First-principles data

potassium chromium selenide KCrSe2 (R-3m)
functional: r²SCAN+rVV10
remark: the magnetic order is undecided
total magnetic moment per atom: 0.75 μB per atom
lab value: saturation moment per atom = 0.6825 μB (in a saturating field, 2 K, vibrating-sample magnetometry)

cesium silver copper bromide Cs2AgCuBr6 (I4/mmm)
functional: HSEsol
formation enthalpy: -1.02 eV atom⁻¹

sodium manganese fluoride NaMnF3 (Pnma)
functional: r²SCAN+U+rVV10
maximum atomic magnetic moment μ_max: 4.24 μ_B
magnetic polarization J: 0.00 T
energy of the lowest non-ferromagnetic order relative to the ferromagnetic state: -23 meV per magnetic atom

rubidium yttrium fluoride Rb3YF6 (P21/c)
functional: r2SCAN
calculated density: 3.66 g cm⁻³
energy relative to competing phases: 9 meV/atom
atomisation energy per atom: 4.73 eV atom⁻¹

ScInTeSe (R3m)
functional: r²SCAN+rVV10
K0: 41 GPa

nickel beryllium boride Ni21Be2B6 (Fm-3m)
functional: r2SCAN
formation enthalpy: -0.23 eV atom⁻¹

MoOsH (Pmma)
functional: r2SCAN
formation enthalpy: 0.01 eV atom⁻¹

rubidium gold carbide RbAuC2 (P4/mmm)
functional: DD-r²SCANH with spin-orbit coupling
calculated band-gap energy: 3.47 eV